Computed values

- MgCd3Se2S2 (space group Cmm2): r2SCAN+D3(BJ)-ATM hole mass (harmonic mean over directions) 0.426 m_e, highest zone-centre vibration of the computed cell 332.8 cm⁻¹, energy of mixing from MgCd3S4 and MgCd3Se4 in the P-43m structure 5.713 meV/atom
- ordered Mg0.75Hg0.25S (space group Cmmm, orthorhombic): PBEsol (remark: without LO-TO splitting) highest zone-center phonon 320 cm-1
- Hf2IrPtCu2Al2 (space group P-4m2, tetragonal): r2SCAN density 12.44 g/cm³, mean distance to the nearest neighbour 2.710 Å, lattice constant a 4.446 Å, lattice constant c 6.250 Å, mean distance from the Hf site to its 8 nearest neighbours 2.717 Å
- CaGa2SiPN3 (space group Cm, monoclinic): r2SCAN+D4 electron effective mass 0.25 m_e
- Cd3In3P3Se2S (space group Cm), at 0.5 GPa: HSE06 calculated band gap 1.5 eV
- rutile GeO2: LDA calculated smallest direct gap 1.738 eV [measured: band gap = 4.68 eV (rutile, 10 K, optical absorption)]
- Tl2MnSnSe4 (space group I-42m): TASK calculated band gap 1.8 eV
- LiBSnO4 (space group I-4, tetragonal): PBEsol formation energy -2.1 eV/atom
- InAl3BAs5 (space group R3m, rhombohedral): PBE0 calculated smallest direct gap 0.889 eV
- tetradymite-type Bi2Te2Se (space group R-3m, rhombohedral), +5.4% shear strain between [11-20] and [1-100]: GFN1-xTB (tight binding) lowest optical phonon at the zone centre (negative if imaginary) 41.29 cm⁻¹
- YRu2P2 (space group I4/mmm): r2SCAN density 7.534 g/cm³, mean distance to the nearest neighbour 2.490 Å, lattice constant a 4.032 Å, lattice constant c 9.572 Å, mean distance from the Y site to its 16 nearest neighbours 3.113 Å
- CsCl-type KH, -1.2% biaxial strain in the (001) plane: r2SCAN volume 19 Å³/atom [measured: unstrained KH (Fm-3m): volume = 23.15 Å³/atom (diffraction)]
- Ga2AlN3 (space group I-4m2): r2SCAN lattice constant a 3.156 Å, lattice constant c 13.35 Å, density 5.205 g/cm³, mean distance to the nearest neighbour 1.921 Å, shortest distance from Al to its first shell of neighbours 1.894 Å, longest distance from Al to its first shell of neighbours 1.894 Å
- CaHgBr2 (space group R-3m, rhombohedral): PBEsol formation energy -1.5 eV/atom
- Y2CuGa (space group Fm-3m, cubic): PET-OMat-S (machine-learned potential) lowest optical phonon at the zone centre (negative if imaginary) 63.93 cm⁻¹
- Nb2Ru (space group P-3m1, trigonal): HSE06 calculated band gap 0.0 eV
- ordered Si0.3Ge0.7 (space group R3m, rhombohedral), +1% biaxial strain in the (0001) plane: GAM calculated smallest direct gap 0.233 eV
- Au2Sb (space group Fm-3m, cubic): r2SCAN density 12.39 g/cm³, mean distance to the nearest neighbour 2.821 Å, lattice constant a 6.515 Å, mean distance from the Au site to its 4 nearest neighbours 2.821 Å
- Zn2GaPN4 (space group I-4): HSE06 formation energy -0.5 eV/atom
- SrAlSi2 (space group P-3m1, trigonal): PBEsol bulk modulus 59 GPa
- layered LiNbO2, +2% biaxial strain in the (10-10) plane: r2SCAN energy relative to the unstrained cell 8.273 meV/atom, mean in-plane stress, positive in tension 6.674 GPa
- CsKAg2O4 (space group C2, monoclinic): PBEsol static dielectric constant 7
- Co2Zn2Si (space group P-3m1, trigonal): LDA volume 12 Å³/atom
- Ti3MoRu2 (space group P4/mmm, tetragonal): HSE06 density of states within about 0.4 eV of the Fermi level 0.537 states/eV per atom
- BSiPN4 (space group R3, rhombohedral), +4.5% biaxial strain in the (10-10) plane: PBEsol lowest optical phonon at the zone centre (negative if imaginary) 243.5 cm⁻¹, mean electronic relative permittivity 3.918, long-wavelength refractive index (mean over directions) 1.979
- CdAgBi (space group P6_3mc, hexagonal), on the lattice of SrAgBi: SevenNet-0 (machine-learned potential) (remark: without LO-TO splitting) highest zone-center phonon 129 cm-1
- beta-Co2As2O7 (space group C2/m, monoclinic), at 15 GPa: r2SCAN (remark: doubtful: the cells may be in different spin or electronic states, so their differences needn't come from the stated change) volume 11 Å³/atom [measured: Co2As2O7 (P-1) at ambient pressure: volume = 11.81 Å³/atom (295 K, diffraction)]
- MgGaAlSe3Te (space group P1): PET-OMAD-S+D3(BJ) (machine-learned potential) volume 25 Å³/atom
- Ga2Te3 (space group I41md), -1.5% biaxial strain in the (001) plane: r2SCAN strain normal to the (001) plane 0.669 %
- Ba3Cr2S6 (space group I4/mmm, tetragonal): PBEsol magnetic moment 0.5 μB/atom
- Ba2LaZrO6 (space group C2/m, monoclinic), at 8 GPa: HSE06 density of states within about 0.2 eV of the Fermi level 0.709 states/eV per atom
- Ge5Si3 (space group Amm2): HSE06 lowest optical phonon at the zone centre (negative if imaginary) 72.67 cm⁻¹